At the hybrid DFT (HSE06) level, a silver-on-copper substitution (Ag<sub>Cu</sub>) (site 2 of 2) in Cu<sub>2</sub>I<sub>3</sub> in Cc (1 of 12 replaced) shows a substitution energy E<sub>sub</sub> of 0.13 eV.

According to DFT-PBEsol, Ba<sub>8</sub>Au<sub>2</sub>P (100) in C2/m (13.2 Å thick) (remark: doubtful: the cells may differ in a second way, such as a distortion that only some of them made, so their differences needn't come from the stated change) has a γ<sub>surf</sub> of 0.26 J/m².

According to hybrid DFT (HSE06), IrPdZnSn in I-4m2 has an electronic density of states near the Fermi level (within about 0.2 eV) of 0.247 states/eV per atom and an average band velocity magnitude at E<sub>F</sub> of 9.673 10⁵ m/s.

According to DFT (r2SCAN), a neutral Sn vacancy in SnGe5C2 in P1 (32-atom cell) has a maximum host-atom displacement Δr<sub>max</sub> of 0.661 Å.

At the hybrid DFT (HSE06) level, a neutral gallium-on-silver antisite (Ga<sub>Ag</sub>) in Sc<sub>2</sub>AgGa in Fm-3m (32-atom supercell) shows an electronic density of states near the Fermi level (within about 0.4 eV) of 0.496 states/eV per atom.

At the DFT (LDA) level, CsO (110) in Cmce (13.3 Å thick) shows a valence band maximum below the vacuum level of 1.79 eV.

At the MACE-MPA-0 (machine-learned potential) level, BaPdGe<sub>2</sub> in R-3m shows an average volume per atom of 24.5 Å^3/atom.

According to DFT-PBEsol, Ru substituting for Mo in MoN in P3m1 (1 in 18) has a substitution energy E<sub>sub</sub> of 1.69 eV.

According to r2SCAN+D3(BJ), an antimony-on-phosphorus substitution (Sb<sub>P</sub>) (site 2 of 3) in SrP<sub>2</sub> in P2<sub>1</sub>/c (1 of 24 replaced) has a calculated maximum gap around the Fermi energy of 0.942 eV and a calculated energy gap between occupied and unoccupied states of 0.942 eV. As measured, undoped SrP2 (P21/c) has a band gap of 1.3 eV (UV-vis spectroscopy).

At the SevenNet-l3i5 (machine-learned potential) level, SnNi<sub>2</sub>S<sub>3</sub> in P-3m1 shows a Hill-averaged shear modulus G<sub>H</sub> of 15.05 GPa, a polycrystalline Young's modulus (Hill) of 41.46 GPa, an elastic stiffness coefficient c<sub>11</sub> of 85.33 GPa, an elastic stiffness coefficient c<sub>12</sub> of 62.35 GPa, an elastic stiffness coefficient c<sub>13</sub> of 41.99 GPa and an elastic stiffness coefficient c<sub>33</sub> of 63.29 GPa.

At the DFT-PBEsol level, TiFeIrGa in F-43m shows an average volume per atom of 13.0 Å^3/atom.

According to DFT (r2SCAN), a neutral O vacancy (3-fold site) in SrTa2Nb2O6 in P4/mmm (33-atom cell) has an average outward movement of the atoms coordinating the defect site of -0.049 Å and a maximum host-atom displacement Δr<sub>max</sub> of 0.099 Å.

According to DFT-PBEsol, a rubidium-on-strontium substitution (Rb<sub>Sr</sub>) (10-fold site) in Sr<sub>3</sub>TiO<sub>5</sub> in I4/mcm (1 of 12 replaced) has a substitution energy E<sub>sub</sub> of 3.48 eV.

At the HISS level, a (101) film of NiCuIn4 (about 7 Å thick ({111} on the underlying cubic axes), with Au for the outermost In) shows a workfunction of 4.87 eV.

According to DFT-PBEsol, Ta<sub>4</sub>TiC<sub>5</sub> (001) in Immm (7.8 Å thick) has a γ<sub>surf</sub> of 3.71 J/m².

At the DFT (LDA) level, ZrIBr in Cm shows a calculated bandgap of 0.29 eV.

According to hybrid DFT (HSE06), a thin (111)-oriented layer of CoPt<sub>3</sub> (approximately 11 Å thick, with Ti on the outermost Co sites) has a magnetization M of 0.53 μ_B/atom.

At the DFT (r2SCAN) level, the neutral titanium self-interstitial (Ti<sub>i</sub>) in Ti<sub>7</sub>Co<sub>3</sub> in P6<sub>3</sub>mc (40-atom supercell) shows an electronic density of states near the Fermi level (within about 0.4 eV) of 1.097 states/eV per atom.

According to hybrid DFT (HSE06), Mg<sub>3</sub>Au in P6<sub>3</sub>cm has an electronic density of states near the Fermi level (within about 0.4 eV) of 0.267 states/eV per atom.

At the DFT-PBEsol level, Rb<sub>2</sub>ReCl<sub>6</sub> in Fm-3m (remark: not the ground state) shows an E<sub>f</sub> of -1.37 eV/atom.

At the DFT-PBEsol level, Fe<sub>2</sub>Ge in I4/mmm shows a K<sub>0</sub> of 151 GPa.

According to MACE-MPA-0 (machine-learned potential), Hf4Ti3N7 in R3m has an E<sub>f</sub> of -1.79 eV/atom.

According to hybrid DFT (HSE06), a (10-11) film of SrZn2 (about 14 Å thick, with Ba for the outermost Sr) has a workfunction of 2.20 eV.

At the r2SCAN-L level, Co substituting for Pd (6-fold site) in Pd2Ge3 in Pnma (12.5% Co) shows an electronic density of states near the Fermi level (within about 0.4 eV) of 0.335 states/eV per atom.

According to DFT-PBEsol, Sr substituting for Ca in CaYS2 in P63/mmc (1 in 8) has an electronic density of states near the Fermi level (within about 0.4 eV) of 0.337 states/eV per atom.

At the hybrid DFT (HSE06) level, W substituting for Ti in ZrTiSe4 in P2/m (1 in 4) shows an electronic density of states near the Fermi level (within about 0.4 eV) of 0.278 states/eV per atom.

According to vdW-DF3-opt1, MgRhNiIn (110) in F-43m (8.8 Å thick) has a workfunction of 4.52 eV.

According to DFT (r2SCAN), Sc<sub>2</sub>ZrAl<sub>5</sub> (100) in I4/mmm (6.1 Å thick) has an electronic density of states near the Fermi level (within about 0.2 eV) of 0.624 states/eV per atom.

According to DFT-PBEsol, MnMoP<sub>2</sub> in P6<sub>3</sub>/mmc has a K<sub>0</sub> of 205 GPa.

At the DFT-PBEsol level, a thin (110)-oriented layer of GdPtSi (approximately 7 Å thick, with Pd on the outermost Pt sites) shows an average nearest-neighbor distance of 2.559 Å, a height difference Δz between the highest and lowest atoms of 5.692 Å and a nearest-neighbor distance between a substituted site and the rest of the film of 2.331 Å.

At the SevenNet-0+D3(BJ) (machine-learned potential) level, a 2D sheet of HfSnS<sub>4</sub> in P2<sub>1</sub>/m (1-layer) shows an E<sub>f</sub> of -1.04 eV/atom.

According to r2SCAN+SOC, a copper-on-cobalt substitution (Cu<sub>Co</sub>) in Co<sub>2</sub>AlSi<sub>2</sub> in P-3m1 (1 of 12 replaced) has an electronic density of states near the Fermi level (within about 0.4 eV) of 0.257 states/eV per atom.